Calculated properties

compound; space group; case; measured; method; result
kagome FeGe; -; -; FeGe (P213): volume 12.89 Å³/atom (diffraction); PBE; mean atomic volume 14.4 Å^3/atom
CaHfO3; Pm-3m; fixed CaTiO3 cell; -; PBEsol; directional harmonic mean hole mass ⟨1/m_h*⟩⁻¹ 0.527 m0